Calculated properties

Crystal & Symmetry & Case & Functional & Remark & Result & measured \\
\hline
rhombohedral zinc oxide (ZnO) & R3m, no. 160 & - & TASK & - & computed band gap 2.06 eV & ZnO (phase not stated): band gap = 3.37 eV (intrinsic ZnO) \\
SrLaGa2 & Amm2 & - & DFT-HSE06 & doubtful: it includes the strain energy of another functional's geometry & formation energy -0.52 eV/atom & - \\
orthorhombic Sn2GeSi5 & Pmm2, no. 25 & - & mBEEF & - & formation energy 0.11 eV/atom & - \\
rhombohedral Ca-Cu-Sn compound CaCu2Sn & R-3m, no. 166 & with the lattice vectors of CaPd2Sn & DFT-PBEsol & - & lowest optical phonon at the zone centre (negative if imaginary) 38.57 cm⁻¹; resistivity from phonons at 300 K (in the basal plane) 16.65 μΩ cm; resistivity from phonons at 300 K (along c) 65.51 μΩ cm; electron-phonon coupling constant λ 0.359; electrons' mean free path at 300 K 10.11 nm & - \\
tetragonal GeSi3 & P-4m2, no. 115 & at 1 GPa & DFT-PBEsol & without LO-TO splitting & highest zone-center phonon 493 cm-1 & Si0.75Ge0.25 (diamond-type random alloy, Fd-3m): highest zone-centre phonon = 502 cm⁻¹ (film, 300 K, Raman scattering) \\
2H-YCuO2 & P63/mmc & - & DFT-PBEsol & - & lowest optical phonon at the zone centre (negative if imaginary) 37.48 cm⁻¹; mean lattice thermal conductivity at 300 K 16.64 W/(m K); lattice thermal conductivity across the c axis at 300 K 15.17 W/(m K); mean lattice thermal conductivity at 300 K with a single isotope of each element 16.88 W/(m K) & - \\
cubic KAgGeCl6 & F-43m, no. 216 & - & DFT-r2SCAN & - & formation energy -1.11 eV/atom & - \\
orthorhombic niobium tungsten sulfide (NbWS4) & Amm2, no. 38 & - & HSE06+D3(BJ) & doubtful & volume 17.2 Å³/atom & - \\
monoclinic Hg2Zn2STe3 & Pm, no. 6 & at 4 GPa & DFT-r2SCAN & - & volume 27.4 Å³/atom & - \\
CsAgO2 & C2/c & - & GW (G₀W₀@r2SCAN) & - & computed smallest direct gap 3.655 eV & - \\
tetragonal Sr4S3Se & P4/mmm, no. 123 & at 0.5 GPa & PBE0-1/3 & - & volume 28.0 Å³/atom & - \\
monoclinic Mg-Ti-Nb-Pb compound Mg6Ti2NbPb3 & C2/m, no. 12 & - & DFT-PBEsol & - & volume 20.1 Å³/atom & - \\